Simulation summary

Ga1 N1 Ta3 [Cmcm]
functional: r²SCAN
shear modulus: 108 GPa
Young's modulus: 283 GPa

Mg8 Ni15 O24 Pd1 [Cmm2]
functional: r2SCAN+U
bulk modulus: 195 GPa

Cs2 Cu1 Te4 V1 [Fddd]
functional: r2SCAN+rVV10
formation energy: -0.76 eV per atom

Ti5C4N [Cmcm]
functional: r²SCAN
computed band gap: 0.00 eV

chalcopyrite Ga<sub>0.5</sub>Al<sub>0.5</sub>As
functional: r2SCAN+rVV10
magnetic moment: 0.00 μB per atom

Mg3Se2S [P-3m1], (01-12) surface
functional: r2SCAN+rVV10
surface energy: 0.55 J/m²

Be7 Cu15 Na1 Si8 Te32 Zn1 [P1]
functional: r2SCANh
magnetic moment: 0.00 μB per atom

B1 Co1 Ga1 [Cmcm]
functional: r²SCAN
formation energy: 0.00 eV per atom

ZnInAlSnN4 [P21]
functional: r2SCAN+rVV10
volume: 13.0 Å³ per atom

O6 Te1 W1 [R-3]
functional: r2SCAN+U
magnetic moment: 0.00 μB per atom

lanthanum stannate pyrochlore
functional: DD-r2SCANH with spin-orbit coupling
excess of the least direct gap over the band gap by DD-r2SCANH: 0.00 eV

Co3 Ge1 Nb2 [P6<sub>3</sub>/mmc], (10-12) face
functional: r²SCAN
work function: 3.89 eV

kesterite AgCuZnSnSe<sub>4</sub>
functional: HSE
computed band gap: 0.79 eV
measured: AgCuZnSnSe4 (alloy, I-4): band gap = 1.12 eV (film)

Be4 Cd1 Te5 [C2], (21-1) face
functional: r2SCAN+rVV10
surface energy: 0.50 J/m²

KNbSe2 [P-6m2]
functional: r2SCAN+rVV10
density: 5.34 g/cm³
cohesive energy: 4.47 eV/atom

Ba3 O12 Ta2 Ti2 [Pn-3m]
functional: HSE
volume: 13.3 Å³ per atom

TaCN3 [R-3c]
functional: r²SCAN
formation energy: -0.43 eV per atom

La1 Mo6 Te8 [R-3], (10-11) face
functional: r²SCAN
surface energy: 0.38 J/m²

As6 S5 [P1]
functional: DD-r2SCANH with spin-orbit coupling
excess of the least direct gap over the band gap by DD-r2SCANH: 0.38 eV

Lu3Bi13O24 [R3]
functional: r²SCAN
density: 8.81 g/cm³
energy above competing phases: 18 meV/atom
cohesive energy: 4.52 eV/atom

As32 Na1 Sc36 Te8 [P3m1]
functional: r2SCAN+rVV10
magnetic moment: 0.00 μB per atom

Sr23SiO24 [Amm2], (301) surface
functional: r²SCAN
remark: may be polar
surface energy: 0.60 J/m²

Ga1 Ge1 Pt2 [Pmn2<sub>1</sub>]
functional: r²SCAN
shear modulus: 56 GPa
Young's modulus: 149 GPa

PtSbAs [Pca21], (001) surface
functional: r2SCAN+rVV10
surface energy: 1.25 J/m²